{"formula": "calcium titanium arsenide Ca4TiAs4", "sg": "P-43n, #218", "xc": "r²SCAN", "volume [Å³ per atom]": 26.2}
{"formula": "PdGa2Se4", "sg": "C2/m", "xc": "r2SCAN+rVV10", "density [g/cm³]": 5.51, "energy above competing phases [meV/atom]": 29, "cohesive energy [eV/atom]": 3.62}
{"formula": "Zr-Cr-Ag compound Zr2CrAg", "sg": "I4/mmm, #139", "xc": "r²SCAN", "volume [Å³ per atom]": 20.1}
{"formula": "nickel indium phosphide Ni3InP5", "sg": "Pmn21, #31", "xc": "r2SCAN+rVV10", "density [g/cm³]": 5.64, "energy above competing phases [meV/atom]": 45, "cohesive energy [eV/atom]": 4.31, "states at Fermi level [per eV per atom]": 0.21}
{"formula": "Sn5W8O22", "sg": "P63/m", "case": "no spin", "xc": "r2SCAN+rVV10", "volume [Å³ per atom]": 13.5}
{"formula": "Zn2Ga3Ge5", "sg": "P-3m1", "xc": "r²SCAN", "formation energy [eV per atom]": 0.04}
{"formula": "Zn2SeS", "sg": "I-42d", "xc": "r²SCAN", "electronic permittivity by r2SCAN": 5.91}
{"formula": "manganese oxide MnO", "sg": "P42/mnm, #136", "case": "(301) face", "xc": "r2SCAN+U", "surface energy [J/m²]": 0.99}
{"formula": "Fe3Ge4Ni24Sb (111) surface", "sg": "Pm-3m, #221", "xc": "r²SCAN", "surface energy [J/m²]": 1.84}
{"formula": "potassium chromium selenide KCrSe2", "sg": "Fd-3m, #227", "xc": "r2SCAN+rVV10", "largest atomic moment [μB]": 3.10, "magnetisation [T]": 0.38, "lead of parallel spins over the best other order [meV per magnetic atom]": 28, "observed": "KCrSe2 (R-3m): saturation moment per atom = 0.6825 μB (in a saturating field, 2 K, vibrating-sample magnetometry)"}
{"formula": "gamma′-O5V2", "case": "element: Li", "xc": "r²SCAN", "mean binding energy of Li in the voids [eV]": 3.61, "mean voltage on filling with Li [V]": 3.61, "swelling on filling with Li [%]": -1.3, "Li atoms taken up per formula unit": 0.5, "energy above rivals once filled with Li [meV per atom]": 1}
{"formula": "thallium chromium telluride TlCrTe2", "sg": "P-3m1, #164", "xc": "r²SCAN", "volume [Å³ per atom]": 29.1}
{"formula": "vanadium cobalt nickel silicide V3CoNi2Si3", "sg": "Amm2, #38", "xc": "PBEsol", "volume [Å³ per atom]": 11.8}
{"formula": "B2 HfNi", "xc": "r²SCAN", "formation energy [eV per atom]": -0.39, "observed": "HfNi (Cmcm): formation enthalpy = -96.7 kJ/mol (by direct synthesis calorimetry)"}
{"formula": "Ga2Mg2N5P", "sg": "Imm2, #44", "xc": "r2SCAN+rVV10", "formation energy [eV per atom]": -0.83}
{"formula": "Cu5Te2F", "sg": "P-3m1", "xc": "r2SCAN+rVV10", "computed least direct gap [eV]": 0.15}